{"formula": "CuZn5O6", "sg": "P3m1, trigonal", "xc": "DFT-PBEsol", "remark": "doubtful", "net magnetic moment [μB per atom]": 0.03}
{"formula": "Si3CO8", "sg": "P1, triclinic", "xc": "MACE-MPA-0 (machine-learned potential)", "shear modulus (Hill average) [GPa]": 28.76, "Young's modulus (Hill average) [GPa]": 71.49, "Poisson's ratio (Hill average)": 0.243, "longitudinal speed of sound in a polycrystal [km/s]": 6.334, "transverse speed of sound in a polycrystal [km/s]": 3.692, "elastic Debye temperature [K]": 497.6}
{"formula": "Y2PCl3", "sg": "P4/mmm, tetragonal", "case": "-0.75% biaxial strain parallel to (100)", "xc": "DFT-PBEsol", "calculated band gap [eV]": 0.00}
{"formula": "Sr2HfTaO6", "sg": "C2/m, monoclinic", "xc": "MACE-MPA-0 (machine-learned potential)", "lowest optical phonon at the zone centre (negative if imaginary) [cm⁻¹]": 48.86}
{"formula": "Pb2SnTiO6", "sg": "P4mm, tetragonal", "xc": "DFT-PBE", "remark": "doubtful: it includes the strain energy of another functional's geometry", "formation energy [eV per atom]": -1.78}
{"formula": "In2AlP2As", "sg": "P3m1", "xc": "PET-MAD-S 1.6 (machine-learned potential)", "remark": "without LO-TO splitting", "highest zone-center phonon frequency [cm⁻¹]": 382}
{"formula": "GeYSbSe4", "case": "isolated sheet, lattice fixed to that of GeBiSbSe4", "xc": "HSE06@PBE", "electron affinity [eV]": 4.45}
{"formula": "MoSSe", "case": "isolated sheet, biaxial in-plane strain ε = +1%", "xc": "DFT-HSE06", "calculated band gap [eV]": 1.86}
{"formula": "CaSrSn2O6", "sg": "P4/mmm, tetragonal", "xc": "DFT-PBEsol", "volume [Å³ per atom]": 13.2}
{"formula": "kawazulite (Bi2SeTe2)", "xc": "PBE+D3(BJ)", "formation energy [eV per atom]": -0.30, "experiment": "formation enthalpy = -112 kJ/mol"}
{"formula": "CaSnMoO6", "sg": "P312, trigonal", "xc": "DFT-r2SCAN", "mean electron effective mass [electron masses]": 0.87}
{"formula": "CsCu2I3", "sg": "Cmcm, orthorhombic", "case": "+2.25% biaxial strain parallel to (010)", "xc": "DFT-r2SCAN", "volume [Å³ per atom]": 37.1, "experiment": "unstrained CsCu2I3 (Cmcm): volume = 35.30 Å³/atom (diffraction)"}
{"formula": "rhombohedral PbZrO3", "sg": "R3m, rhombohedral", "xc": "DFT-PBE", "volume [Å³ per atom]": 15.1, "experiment": "PbZrO3 (Pbam): volume = 14.27 Å³/atom (100 K, diffraction)"}
{"formula": "Sn4S5Se3", "sg": "R3m, rhombohedral", "case": "-1.6% biaxial strain parallel to (0001)", "xc": "HSE06@PBE", "calculated band gap [eV]": 0.97, "experiment": "unstrained SnS1.25Se0.75 (alloy, P-3m1): optical gap = 1.71 eV (300 K, piezoreflectance)"}
{"formula": "RbVMnO6", "sg": "Imma, orthorhombic", "xc": "SevenNet-0 (machine-learned potential)", "lowest optical phonon at the zone centre (negative if imaginary) [cm⁻¹]": -262.2}
{"formula": "MgZn3O4", "sg": "Amm2, orthorhombic", "case": "-3% [010] uniaxial strain", "xc": "DFT-PBE", "volume [Å³ per atom]": 12.7}
{"formula": "MoVTe2Se2", "sg": "P3m1, trigonal", "case": "+1.5% biaxial strain parallel to (0001)", "xc": "r2SCAN+rVV10", "net magnetic moment [μB per atom]": 0.17}
{"formula": "In3GaTeSe3", "sg": "Cm, monoclinic", "case": "-1% [001] uniaxial strain", "xc": "optB86b-vdW", "remark": "doubtful: the gap is so narrow that the bands may be inverted", "hole mass (harmonic mean over directions) [m_e]": 0.107}
{"formula": "CrTiCN", "sg": "R3m, rhombohedral", "case": "-1% biaxial strain parallel to (0001)", "xc": "DFT-PBEsol", "remark": "not the ground state", "volume [Å³ per atom]": 8.8}
{"formula": "Cu2InAlO4", "sg": "C2/m, monoclinic", "case": "+0.5% biaxial strain parallel to (001)", "xc": "DFT-PBEsol", "longest distance from In to its first shell of neighbours [Å]": 2.180, "strain normal to the (001) plane [%]": -0.434}
{"formula": "CdZnCl4", "case": "isolated sheet, biaxial in-plane strain ε = +0.5%", "xc": "DFT-HSE06", "calculated band gap [eV]": 5.47}
{"formula": "AlGa3As2Sb2", "sg": "P1, triclinic", "case": "P1 atomic arrangement with 46% mixed pairs", "xc": "DFT (LDA)", "remark": "doubtful: it includes the strain energy of another functional's geometry", "energy relative to the Cm order [meV/atom]": -9.575}
{"formula": "Li2MgSb", "sg": "P4/mmm", "case": "on the lattice of Li2MgBi", "xc": "DFT-PBE", "elastic constant C13 [GPa]": 7.70, "elastic constant C33 [GPa]": 52.23, "elastic constant C44 [GPa]": 20.92, "Poisson's ratio (Hill average)": 0.140, "longitudinal speed of sound in a polycrystal [km/s]": 4.313, "transverse speed of sound in a polycrystal [km/s]": 2.792}
{"formula": "NiFe", "sg": "Pm-3m, cubic", "xc": "WC", "formation energy [eV per atom]": 0.11}
{"formula": "ScAg2", "sg": "I4/mmm, tetragonal", "case": "+1% [110] uniaxial strain", "xc": "DFT-PBE", "remark": "without LO-TO splitting", "highest zone-center phonon frequency [cm⁻¹]": 203}
{"formula": "PdAu2Cu3Sn2", "sg": "Pm, monoclinic", "xc": "PET-OMat-S (machine-learned potential)", "formation energy [eV per atom]": -0.12}
{"formula": "HfTi3O8", "sg": "Immm, orthorhombic", "xc": "GFN1-xTB (tight binding)", "hole mass (harmonic mean over directions) [m_e]": 0.795}
{"formula": "beta-Si3N4", "sg": "P6_3/m, hexagonal", "case": "+0.8% biaxial strain parallel to (11-20)", "xc": "DFT (LDA)", "calculated band gap [eV]": 3.99, "experiment": "unstrained Si3N4 (amorphous): band gap = 5.0 eV (298 K)"}
{"formula": "SnBr2", "sg": "Pnma, orthorhombic", "xc": "rev-vdW-DF2", "mean electron effective mass [electron masses]": 0.53}
{"formula": "Sb2SSeTe", "sg": "R3m, rhombohedral", "case": "-2.25% equibiaxial strain in (0001), other strain components zero", "xc": "PBE+D3(BJ)", "energy relative to the unstrained cell [meV/atom]": 10.86, "mean in-plane stress, positive in tension [GPa]": -2.980}
{"formula": "Au2Pb", "sg": "Fd-3m", "xc": "DFT-PBE", "bulk modulus [GPa]": 87}
{"formula": "NaSn2", "sg": "Fd-3m, cubic", "xc": "DFT-PBE", "volume [Å³ per atom]": 30.9, "experiment": "NaSn2 (C2/m): volume = 28.91 Å³/atom (150 K, diffraction)"}